Computed values

the rubidium copper zinc arsenide RbCu2Zn2As3 [#115] was studied in PBEsol, where its average volume per atom equals 20.2 Å3/atom.
Within HISS, cubic KNbO3 (-1% uniaxial strain along [001]) is found to have a theoretical smallest direct gap of 4.318 eV and a 50th-percentile optical transition energy of 7.654 eV.
Within rev-vdW-DF2, SnGe3Se2Te2 [#160] (-0.75% uniaxial strain along [1-100]) is found to have an average electron effective mass of 0.34 m_0.
Within LDA, the gold chloride AuCl3 [#14] (remark: doubtful) is found to have a direction-averaged hole mass mh (harmonic mean) of 2.412 m_0.
Within optPBE-vdW, the mercury fluoride HgF [#139] (at 0.5 GPa) is found to have an average volume per atom of 19.5 Å3/atom. In experiments on HgF (I4/mmm) at ambient pressure, the volume is 18.25 Å³/atom (diffraction).
Within r²SCAN, Ge2Sn7C [#44] is found to have an average volume per atom of 28.5 Å3/atom.
Within PBEsol+DMFT, Ta3Ru4Zn [R-3m] is found to have a largest long-lived d-shell local moment in the paramagnetic state of 0.082 Bohr magnetons, a largest instantaneous d-shell magnetic moment of 1.477 Bohr magnetons and a quasiparticle mass enhancement 1/Z of 1.095.
Sr4ZnCdPb4O2S12 [P-4] was studied in HSE12s, where its average electron effective mass equals 0.24 m_0.
Within r²SCAN, TaCo intermetallic [#166] is found to have a formation energy from the elements of 0.26 eV atom⁻¹.
SnTe [I4/mmm] was studied in rVV10, where its average volume per atom equals 34.8 Å3/atom. When SnTe (Fm-3m) is measured, the volume is 31.45 Å³/atom (diffraction).
the barium copper cadmium telluride Ba2Cu2Cd2Te5 [#12] was studied in PBEsol, where its formation energy from the elements equals -0.76 eV atom⁻¹.
NaIF [#139] was studied in WC, where its theoretical energy gap equals 0.00 eV.